DFT results

crystal, space group, method, calculated band gap [eV], observed
stishovite (SiO2), P42/mnm, r2SCAN+rVV10, 6.56, "optical gap = 8.75 eV (single crystal, 290 K, optical absorption threshold)"
PdBeF4, C2/c, HSE06, 3.83, -
RaAl2Ge2, I4/mmm, r2SCAN, 0.00, -
ReSeS, F-43m, r2SCAN+rVV10, 0.64, "ReSeS (alloy, P-1): optical gap = 1.39 eV (exciton peak in optical absorption)"
Ba5Si3, I4/mcm, r2SCAN+rVV10, 0.00, -
NaAsSeS, Cc, HSE06, 1.55, -
rock-salt ZrO, Fm-3m, PBE, 0.00, -
SrY4Pt4Au, Cmcm, r2SCAN+rVV10, 0.00, -
VAlSr2O6, Fm-3m, evGW0, 3.19, -
tricalcium diantimonide, Pnma, HSE06, 1.22, -
Ta3Li11O12F2, C2/m, HSE06, 5.25, -
thallium cadmium trichloride, Pnma, HSE06, 4.01, -
SrPtBe, P213, HSE06, 0.00, -
Cd2SrBr6, P-31m, HSE06, 4.22, -
PbCdPd2, Fm-3m, r2SCAN, 0.00, -
InHf2B2, P-6m2, r2SCAN, 0.00, -